Computed values

* sulvanite-type Cu3TaS4 (space group P-43m): HSE06 calculated electronic band gap 3.02 eV [lab value: optical gap = 2.7 eV (at an unstated temperature, by optical absorption)]
* Ca4Li5Al3 (space group P2/m): r2SCAN+D3(BJ) (remark: doubtful) mixing enthalpy with respect to Fd-3m CaAl₂ and Fd-3m CaLi₂ -4.883 meV atom⁻¹
* α-tantalum hemicarbide, F_C, substituted fraction x = 1/9: PBEsol mean density of states in a window of roughly ±0.4 eV centred on E_F 0.383 states/eV per atom
* ordered In₀.₂₅Al₀.₇₅As₀.₇₅P₀.₂₅ (space group Cm): PBEsol density 4.012 g cm⁻³, mean distance to the closest neighbouring atom 2.427 Å, unit-cell edge length a 8.096 Å, cell parameter along the b axis 8.085 Å, cell length c 6.991 Å, lattice parameter β (conventional cell) 125.2 deg
* Ge₂Si₃C₃Sn₂ (space group P3m1): PET-MAD-S 1.6 (machine-learned potential) E_form 0.41 eV/atom
* ordered HfNi₄As₀.₅P₁.₅ (space group Amm2): revTPSS mean density of states in a window of roughly ±0.4 eV centred on E_F 0.681 states/eV per atom
* Ca2VTaO6 (space group P4/mmm): LDA net spin moment 0.17 μ_B/atom
* Ge7SeTe6 (space group R3), neutral Se-on-Te antisite (site 1 of 2), 28-atom cell, from the pure elements: r2SCAN E_form -0.24 eV
* Cs2O (space group R-3m): PBE unit-cell edge length a 4.249 Å, density 3.944 g cm⁻³, mean distance to the closest neighbouring atom 2.884 Å, shortest interatomic distance 2.884 Å [lab value: a = 4.256, c = 18.99 Å (anti-CdCl2 type, single crystal, single-crystal X-ray diffraction), density = 4.65 g/cm³]
* BaSrO2 (space group P4/mmm), (110) surface, 5.4 Å film: WC IP 2.35 eV
* ZrTa₄C₅ (space group C2/m): PBEsol mean density of states in a window of roughly ±0.2 eV centred on E_F 0.284 states/eV per atom, Voigt–Reuss–Hill shear modulus 224.9 GPa, polycrystalline Young's modulus (Hill) 547.1 GPa, VRH Poisson's ratio 0.216, speed of sound (longitudinal, polycrystalline) 6.932 km s⁻¹, aggregate shear-wave velocity V_S 4.171 km s⁻¹ [lab value: ZrTa4C5 (Fm-3m): shear modulus = 178 GPa (298 K, about 91% dense), Young's modulus = 406.4 GPa (298 K, about 91% dense), Poisson's ratio = 0.212 (298 K, about 89% dense)]
* ordered PtGe₀.₅Si₀.₅ (space group Pmn2₁), (100) surface plane, 3.7 Å slab: optB88-vdW mean density of states in a window of roughly ±0.2 eV centred on E_F 0.487 states/eV per atom